First-principles data

r2SCAN run on Ba8Ga3FeSe4 (Cm) finished: net spin moment = 0.16 μB per atom
HSE06 run on VMoW2Se8 (Pmm2) (remark: doubtful: a missing or small moment may come from starting with too little spin, or none) finished: DOS within ~0.4 eV of EF = 0.244 states/eV per atom
MACE-MPA-0 (machine-learned potential) run on Sn3SiSeO7 (C2) finished: enthalpy of formation = -1.55 eV/atom
PBEsol run on Ta3V2Mo3 (Immm), (010) surface, 4.5 Å film finished: surface energy = 2.90 J m⁻²
PBEsol run on MoVO5 (Cm) finished: DOS within ~0.2 eV of EF = 0.189 states/eV per atom, Voigt–Reuss–Hill shear modulus = 56.66 GPa, polycrystalline Young's modulus (Hill) = 142.8 GPa, polycrystalline Poisson's ratio ν (Hill average) = 0.260, polycrystalline longitudinal sound velocity = 6.192 km/s, vt (polycrystal) = 3.526 km/s
PBEsol run on Ga2InTi5 (I4/mcm), In_Ti^0 center (14-fold site), 32 atoms per supercell finished: DOS within ~0.4 eV of EF = 1.160 states/eV per atom
PBEsol+DMFT run on PtCo2Rh (100) (I-4m2), 3.7 Å slab finished: maximum PM-phase persistent d-shell moment = 1.824 Bohr magnetons, maximum instantaneous local moment of a d shell = 1.983 Bohr magnetons
HSE06 run on Ba3Ag2Sn2 (C2/m), (010) surface, 4.9 Å film finished: DOS within ~0.2 eV of EF = 0.561 states/eV per atom
LDA run on D019 Ir3W (10-11), 9.7 Å slab (remark: doubtful: it includes the strain energy of another functional's geometry) finished: surface energy = 4.21 J m⁻²
vdW-DF2 run on Au6Y4SiGe (Fmm2) finished: DOS within ~0.4 eV of EF = 0.490 states/eV per atom
r2SCAN run on NaFeF3 (Pnma) finished: enthalpy of formation = -2.61 eV/atom
TPSS run on IrMoRe2Ta4 (Pmmm) finished: DOS within ~0.4 eV of EF = 0.491 states/eV per atom
GAM run on Ca4Sn2S3O5 (Pm) (remark: doubtful) finished: hole effective mass mh* harmonically averaged over directions = 0.932 m_e
PBEsol run on ilmenite-type TiNiO3 (remark: not the ground state) finished: largest local magnetic moment (spin contribution) = 1.506 Bohr magnetons; vs expt.: ordered moment 2.25 μB (powder, for Ni, neutron diffraction)
r2SCAN run on Ni7Pt3 (110) (Pmm2), 8.4 Å slab finished: DOS within ~0.2 eV of EF = 0.960 states/eV per atom, spin polarization near the Fermi level = -64.79 %, largest local magnetic moment (spin contribution) = 1.105 Bohr magnetons
HISS run on ilmenite-type SnTiO3 (R-3), sheet, 1 layer finished: calculated band gap = 3.73 eV; vs expt.: bulk SnTiO3 (R-3): band gap 1.82 eV (powder, diffuse reflectance)
r2SCAN run on SrMgZn2Ge2 (P-3m1), (11-20) surface, 6.4 Å film finished: mean distance to the closest neighbouring atom = 2.692 angstrom, film thickness t from the outermost nuclear positions = 4.672 angstrom, smallest interatomic separation = 2.522 angstrom
LDA run on BiTeS (C2/m), (110) surface, 4.1 Å film (remark: doubtful: it includes the strain energy of another functional's geometry) finished: surface energy = 0.32 J m⁻²
PET-OMat-S (machine-learned potential) run on Ru2Mo5MnC4N4 (P3m1), small pair separation (remark: doubtful: the cells may differ in a second way, such as a distortion that only some of them made, so their differences needn't come from the stated change) finished: defect pairing energy (negative when pairing is favourable) = -0.437 eV
OFR2 run on Cu2Ir (P-3m1) finished: DOS within ~0.4 eV of EF = 0.681 states/eV per atom
LDA run on AlTaB (001) (Cmcm), 7.7 Å slab (remark: doubtful: it includes the strain energy of another functional's geometry) finished: surface energy = 2.80 J m⁻²
LDA run on USiS (P4/nmm), (100) surface, 7.4 Å film finished: E_vac − EF = 3.93 eV
r2SCAN+D3(BJ)-ATM+SOC run on PdP3 (Im-3), Se_P center, 1/24 substitution finished: DOS within ~0.4 eV of EF = 0.373 states/eV per atom
r2SCAN run on HgCd2MgTe4 (11-20) (P3m1), 4.6 Å slab finished: E_vac − E_CBM = 3.25 eV